DFT-PBE gives Co$_{2}$Al$_{13}$Cd (Amm2) (ε$_{biax}$ = -1% in the (001) plane) a lattice constant a of 8.463 Å, a unit-cell parameter b of 5.229 Å, a unit-cell parameter c of 11.89 Å, a ρ of 3.667 g/cm³, an average nearest-neighbor distance of 2.537 Å and a distance from cobalt to the closest atom in its first coordination shell of 2.438 Å.
GFN1-xTB (tight binding) gives tistarite (dititanium trioxide) (uniaxially strained by -0.5% along [11$\bar{2}$0]) a computed band gap of 0.00 eV. When unstrained Ti2O3 (corundum, R-3c) is measured, the band gap is 0.2 eV (approximate, semiconducting phase below 390 K).
DFT (LDA) predicts that PbSnSTe (C2/m) (-1% uniaxial strain along [010]) has a strain energy of 0.508 meV atom⁻¹ and a tension-positive uniaxial stress of -0.581 GPa.
DFT-PBEsol predicts that α-cristobalite silicon(IV) oxide (P4$_{1}$2$_{1}$2) (ε$_{biax}$ = +2.4% in the (001) plane) has a computed band gap of 5.47 eV. Measurements on unstrained SiO2 (amorphous, fused silica) find a band gap of 9.0 eV (298 K).
DFT-r2SCAN gives SbTaP2I2 (P-6m2) (at 2 GPa) a computed band gap of 0.00 eV.
DFT-PBEsol predicts that BaHgF2Cl2 (R-3m) has a cell volume per atom of 25.0 Å^3/atom.
DFT-PBEsol gives manganese monosulfide (I$\bar{4}$m2) (ε$_{biax}$ = -1% in the (001) plane) a cell volume per atom of 19.2 Å^3/atom. As measured, unstrained MnS (F-43m) has a volume of 21.95 Å³/atom (diffraction).
revPBE+D3(BJ) predicts that GaAl$_{2}$N$_{3}$ (P6$_{3}$mc) (under +3.6% shear between [1$\bar{1}$00] and [0001]) has a computed direct band gap of 2.998 eV. Experiment gives GaAl2N3 (alloy, P63mc) a band gap of 4.87 eV (film, optical transmittance and reflectance).
PBE0@PBE predicts that Al$_{5}$C$_{3}$N (P6$_{3}$/mmc) (uniaxially strained by +2% along [0001]) has a computed direct band gap of 3.827 eV.
DFT-PBE gives WSO$_{6}$ (P4/mmm) an enthalpy of formation of -0.90 eV/atom.
WC predicts that tetragonal PbTiO3 (P4mm) (+1.5% uniaxial strain along [110], other dimensions held) has a computed direct band gap of 2.795 eV.
DFT-PBEsol gives Nb$_{2}$WTiO$_{8}$ (Pmmm) an enthalpy of formation of -2.57 eV/atom.
PBE+D3(BJ) predicts that SnSeTe (P3m1) (with the lattice vectors of PtSeTe) has an elastic stiffness coefficient c$_{44}$ of 45.66 GPa.
DFT (LDA) gives FeMn2CSn (P4/mmm) (remark: doubtful: it includes the strain energy of another functional's geometry) an enthalpy of formation of -0.06 eV/atom.
DFT-PBE gives Mn$_{4}$SeTe$_{3}$ (P4mm) a largest local magnetic moment (spin contribution) of 3.593 Bohr magnetons.
DFT-r2SCAN predicts that Al$_{4}$ZrC$_{4}$ (P$\bar{3}$m1) (at a pressure of 8 GPa) has a relative volume change of -3.928 %.
mBJ gives Li$_{2}$Be$_{2}$GeS (P4mm) (remark: doubtful) an average electron effective mass of 0.57 m_0.
WC predicts that Sn$_{3}$Sb$_{2}$ (Pn$\bar{3}$m) (ε$_{biax}$ = -1% in the (001) plane) (remark: doubtful: the k-mesh, or the interpolation on it, may be too coarse) has a near-Fermi-level density of states (DOS, window half-width ≈ 0.2 eV) of 0.319 states/eV per atom.
DFT-PBE gives O2-type lithium cobaltate a cell volume per atom of 8.3 Å^3/atom. Experimentally, LiCoO2 (R-3m) has a volume of 8.04 Å³/atom (298 K, diffraction).
PBE+U predicts that Rb$_{2}$LiGdCl$_{6}$ (Fm$\bar{3}$m) has a total magnetic moment per atom of 0.70 μ_B/atom.
DFT-PBE predicts that Al$_{3}$GaO$_{6}$ (Cm) (ε$_{biax}$ = +3% in the (010) plane) has a lowest Γ-point phonon frequency excluding acoustic modes (imaginary reported as negative) of 147.0 cm^-1.
DFT-r2SCAN gives TaRe (Cmmm) a computed band gap of 0.00 eV.
DFT-PBE predicts that cubic perovskite SrNbO$_{3}$ (ε$_{biax}$ = -1.2% in the (001) plane) (remark: doubtful: the k-mesh, or the interpolation on it, may be too coarse) has a D(E$_{F}$) of 0.249 states/eV per atom.
DFT (LDA) gives Pd6Ge2Si (P-62m) (+2.4% biaxial strain in the (0001) plane) a near-Fermi-level density of states (DOS, window half-width ≈ 0.2 eV) of 0.262 states/eV per atom.
DFT-PBEsol gives isoferroplatinum (Pt$_{3}$Fe) (remark: not the ground state) a Debye temperature from elastic constants of 305.0 K.
revPBE predicts that Mn2ZrTiO6 (R3) (-1.5% biaxial strain in the (0001) plane) has a total magnetic moment per atom of 0.00 μ_B/atom.
MACE-MPA-0 (machine-learned potential) predicts that NaMgAlS$_{3}$ (C2/c) has a lowest Γ-point phonon frequency excluding acoustic modes (imaginary reported as negative) of -133.6 cm^-1.
DFT-PBEsol gives cubic SrSnO3 (Pm-3m) a lattice constant a of 4.066 Å, a ρ of 6.284 g/cm³ and an average nearest-neighbor distance of 2.201 Å. Experimentally, SrSnO3 (orthorhombic, Pnma) has a density of 6.56 g/cm³ (powder, X-ray density).
DFT-PBEsol gives molybdenum mononitride (P6$_{3}$/mmc) a near-Fermi-level density of states (DOS, window half-width ≈ 0.2 eV) of 0.376 states/eV per atom, a polycrystalline shear modulus in the Voigt-Reuss-Hill approximation of 235.2 GPa, a Young's modulus (Voigt–Reuss–Hill average) of 585.6 GPa, an elastic stiffness coefficient c$_{11}$ of 653.0 GPa, an elastic stiffness coefficient c$_{12}$ of 220.8 GPa and an elastic stiffness coefficient c$_{13}$ of 225.6 GPa. As measured, MoN (P63mc) has a shear modulus of 190 GPa (ultrasonic sound velocities).
DFT-PBEsol predicts that cadmoselite (cadmium(II) selenide) has a ρ of 5.671 g/cm³, an average nearest-neighbor distance of 2.629 Å, a lattice constant a of 4.296 Å, a unit-cell parameter c of 7.012 Å and an average distance from the Cd site to its 4 nearest neighbors of 2.630 Å. As measured, it has a density of 5.63 g/cm³ (wurtzite) and a = 6.05 Å.
MACE-MPA-0 (machine-learned potential) predicts that ZrNbN$_{2}$ (P$\bar{6}$m2) (ε$_{biax}$ = +1% in the (0001) plane) has a strain energy of 3.946 meV atom⁻¹ and an average of the two in-plane principal stresses (tension taken as positive) of 5.514 GPa.
DFT-PBE gives face-centered cubic palladium a bulk modulus of 169 GPa. Experimentally, it has a bulk modulus of 181 GPa (fcc, 298 K).